Ba2WO5 (Pnma), Mg substituting for W, 1 in 4 / HSE06 (remark: doubtful: the cell isn't fully relaxed) / theoretical max. energy gap near EF 0.839 eV / theoretical HOMO-LUMO gap 0.341 eV / M_tot per cell 4 μB / largest on-site spin moment 0.823 μB [observed: undoped Ba2WO5 (Pnma): band gap 3.9 eV (powder, UV-vis diffuse reflectance)]
ScRhAu2 (No. 119) / HSE06 / electronic DOS in a window of about ±0.2 eV centered on the Fermi energy 0.326 states/eV per atom / mean Fermi speed 6.274 10⁵ m/s
CsCdAs (No. 129), (1 0 0) surface plane, 9.2 Å thick film / PBEsol / electron affinity χ 2.5 eV
Co2PtNi2, film with its surfaces parallel to the (001) planes, ~8 Å thick ({110} of the parent tetragonal lattice) / HISS (remark: doubtful: the run may have ended in a false, metastable or unconverged electronic or spin state) / work function φ 4.2 eV
In4P3Sb (No. 1), neutral Sb_P center (site 1 of 3), 32-atom host supercell / HSE06 / theoretical max. energy gap near EF 0.628 eV / theoretical HOMO-LUMO gap 0.628 eV
RbSrCl2Br (No. 127), (1 0 0) surface plane, 7.6 Å thick film / sX-LDA / E_vac − E_VBM 7.6 eV
Pb3O4 (No. 135), Ag_Pb center (3-fold site), 1 of 12 replaced / r2SCAN / M_tot per cell 1 μB / largest on-site spin moment 0.415 μB
BeAl2SiN4 (I-42m), Pb substituting for Al, 1 in 16 / OFR2 / M_tot per cell 0.999 μB / largest on-site spin moment 0.153 μB
GaGe2Sb (I-42d) / r2SCAN / bulk modulus 58 GPa
Nb2Ga (No. 139) / r2SCAN / length of lattice vector a 3.436 Å / unit cell dimension c 8.689 Å / ρ_calc 8.275 g/cm3 / average nearest-neighbor distance 2.819 Å / average distance d_avg from Nb to the 10 nearest atoms 2.844 Å
Sb2AsS2 (No. 12), Ag_Sb center (3-fold site), 1 of 12 replaced / HSE06+D3(BJ) (remark: doubtful: it includes the strain energy of another functional's geometry) / substitution energy E_sub 1.8 eV
SrCaF2 (No. 166), (11-20) surface plane, 12.3 Å thick film / r2SCAN / average nearest-neighbor distance 2.302 Å / slab thickness between the outermost nuclei 10.27 Å / shortest interatomic contact 2.200 Å
YSc2Te4, film with its surfaces parallel to the (001) planes, around 13 Å in thickness, indices relative to the ordered structure's axes / PBEsol / electronic DOS in a window of about ±0.2 eV centered on the Fermi energy 0.583 states/eV per atom
Si2GeSn (No. 10), (1 0 0) surface plane, 20.0 Å slab, dangling bonds saturated with H / r2SCAN / electron affinity χ 4.0 eV
Ag3CuF8 (R-3m), Cd substituting for Cu, 1 in 4 / r2SCAN+rVV10 / theoretical HOMO-LUMO gap 0.000 eV
InGa5Al2As8 (No. 5) / HSE06 / theoretical energy band gap 1.4 eV
Ga4AlAsSb4 (No. 8) / PET-OMat-S+D3(BJ) (machine-learned potential) (remark: without LO-TO splitting) / highest Γ-point phonon frequency 343 cm-1
W7Ag (Cmmm), (100) surface, 7.9 Å film / r2SCAN+SOC / work function φ 4.2 eV
Sr3Ag9In2 (C2/m), Al substituting for In, 1 in 4 / OFR2 / electronic DOS in a window of about ±0.4 eV centered on the Fermi energy 0.422 states/eV per atom
In4PAsSb2 (No. 115), Sn_Sb center, 1 of 8 replaced / r2SCAN / substitution energy E_sub 0.9 eV
CsLiHgSe2 (No. 119), Co_Li center, 1 of 5 replaced / PBEsol (remark: doubtful) / substitution energy E_sub 3.6 eV
Mo2Ru4CuAl (No. 166) / PBEsol / electronic DOS in a window of about ±0.2 eV centered on the Fermi energy 0.293 states/eV per atom / shear modulus (VRH average) 95.04 GPa / isotropic Young's modulus in the Voigt–Reuss–Hill (VRH) scheme 255.7 GPa / elastic stiffness coefficient c11 423.1 GPa / elastic stiffness coefficient c12 221.1 GPa / elastic stiffness coefficient c13 186.2 GPa
In2GaAsSb2 (No. 115), neutral Ga_In center (site 1 of 2), 24-atom host supercell / r2SCAN / theoretical HOMO-LUMO gap 0.000 eV
Li3Ba2TaN4 (C2/c), (001) surface, 9.6 Å film / PBEsol / electron affinity χ 1.1 eV
Ti4TaNb3Ru8 (No. 166), W_Ti center (site 1 of 2), W doping level: 8.33% / HSE06 / electronic DOS in a window of about ±0.4 eV centered on the Fermi energy 0.325 states/eV per atom
MgCd6HgTe8 (P1) / HSE06 / theoretical max. energy gap near EF 1.412 eV / theoretical HOMO-LUMO gap 1.412 eV
SrCa2Mg3O6 (C2/m) / PBEsol / volume per atom 12 Å³ per atom
Y2TaNbO8 (Cm), Mo substituting for Ta, 1 in 4 / MGGAC / M_tot per cell 1.038 μB / largest on-site spin moment 0.819 μB
Sc4AsS2 (No. 11), Si_As center, 1 of 4 replaced / HSE06 / substitution energy E_sub 1.1 eV
WMoS2Te2 (No. 160), N_S center (next to 3 Mo), 1 of 8 replaced / PBEsol (remark: doubtful: it includes the strain energy of another functional's geometry) / substitution energy E_sub 1.6 eV
Sc5Co2In4 (No. 55) / HSE06 / theoretical energy band gap 0.0 eV
Ca2Mg3ZnIn (No. 2) / PET-MAD-S 1.6 (machine-learned potential) / heat of formation -0.3 eV/atom